Q: What does PET-OMat-S (machine-learned potential) give for HfSiO4 (P-6m2)?
A: The volume per atom is 23.3 Å³ per atom.
As measured, HfSiO4 (I41/amd) has a volume of 10.73 Å³/atom (diffraction).

Task: estimate the DFT-HSE06 result for ordered Sn0.25Si0.75O2 (P3, no. 143).
Answer: theoretical energy band gap 5.33 eV

Q: What does optB88-vdW give for HfSiC2 (R3m, no. 160) (remark: doubtful)?
A: The average electron effective mass is 0.63 m_0.

Q: What does PET-OMAD-S (machine-learned potential) give for Ni2Cu3 intermetallic (C2/m, no. 12) (under biaxial strain of -4.5% in the (001) plane)?
A: The volume per atom is 10.4 Å³ per atom.